TlTaS3 (Pnma) was studied in PBE, where its volume equals 24.4 Å³/atom. Experimentally, TlTaS3 (Pnma) has a volume of 22.97 Å³/atom (diffraction).

rhombohedral Pb2SSe(11-20) (No. 166) (t_film = 4.2 Å) was studied in PBE, where its ionization potential (IP) equals 4.62 eV.

Within PBE, Zn substituting for Ga in GaAlO3 (R32) (1 in 8) (remark: doubtful) is found to have a net magnetic moment of the simulation cell (spin only) of 1 μB.

Within LDA, a freestanding sheet of trigonal In2SeS (No. 156) (3L) is found to have a calculated electronic band gap of 0.74 eV.

α-SnS(010) (No. 62) (t_film = 8.0 Å) was studied in HSE06, where its ionization potential (IP) equals 5.47 eV. In experiments on SnS (Pnma), the ionisation energy is 4.71 eV (single crystal, 300 K, XPS).

Within AM05, oxygen incorporated on the nitrogen sublattice (3-fold site) in hexagonal GaSr6N5 (No. 193) (on 1 of 10 sublattice sites) (remark: doubtful: it includes the strain energy of another functional's geometry) is found to have a ΔE_sub of -2.55 eV.

orthorhombic SnZnMgO4 (No. 74) was studied in MACE-MPA-0 (machine-learned potential), where its formation energy per atom equals -1.98 eV/atom.

Within PBE+D3(BJ), cubic Li8Se3S (No. 221) is found to have a harmonic average of the effective mass of holes over crystal directions of 0.601 mₑ.

Within r2SCAN, a slab cut parallel to the (111) plane of FeNi3 (roughly 8 Å in thickness, outermost Ni sites occupied by Pt) is found to have a workfunction of 5.28 eV.

Zn4Sn4SbP7 (P1) was studied in MACE-MPA-0+D3(BJ) (machine-learned potential), where its shear sound speed (polycrystalline) equals 2.523 km s⁻¹ and its Debye temperature from elastic constants equals 293.7 K.

Within PBEsol, rhombohedral WVCN(11-20) (No. 160) (t_film = 6.0 Å) is found to have a workfunction of 4.44 eV.

tetragonal TiHfSe4 (No. 141) was studied in PBEsol, where its unit-cell parameter a equals 8.819 Å, its lattice parameter c equals 7.760 Å, its D_calc equals 5.967 g/cm³, its nearest-neighbor distance averaged over all atoms equals 2.388 Å and its shortest interatomic distance equals 2.327 Å.

Within PET-OMat-S (machine-learned potential), orthorhombic Al2PSb (No. 25) is found to have a formation energy per atom of -0.33 eV/atom.

rhombohedral Zn4HgSe3Te2(11-20) (No. 160) (t_film = 4.2 Å) was studied in PET-OMAD-S (machine-learned potential), where its surface energy equals 0.21 J/m2.

Within PBEsol, a neutral carbon interstitial defect in hcp Y (36-atom simulation cell) is found to have an electronic density of states near the Fermi level (within about 0.4 eV) of 1.604 states/eV per atom.

Within r2SCAN+D4, the neutral gallium vacancy (site 2 of 3) in rhombohedral AlGa3O6 (No. 146) (40-atom simulation cell) is found to have a net magnetic moment of the simulation cell (spin only) of 3 μB and a largest atomic spin magnetic moment of 0.565 μB.